Calculated properties

PbSnSSe (space group Cm, No. 8), (010) face, film 10.6 angstroms in thickness by hybrid DFT (HSE06) -> theoretical band gap 1.4 eV
Ru4PdSi5 (space group P4/mmm, No. 123), (101) face, film 11.4 angstroms in thickness by WC -> theoretical band gap 0.0 eV
Ti5Si (space group Cmmm), (100) surface, 5.9 Å film by BEEF-vdW -> theoretical band gap 0.0 eV
ZrSe2 (space group P-6m2, No. 187), two-dimensional crystal, 5-layer stack by r2SCAN+D3(BJ) -> theoretical band gap 0.3 eV [measured: ZrSe2 (P-3m1): band gap = 1.1 eV (film, doped, 1 layer, 300 K, ARPES)]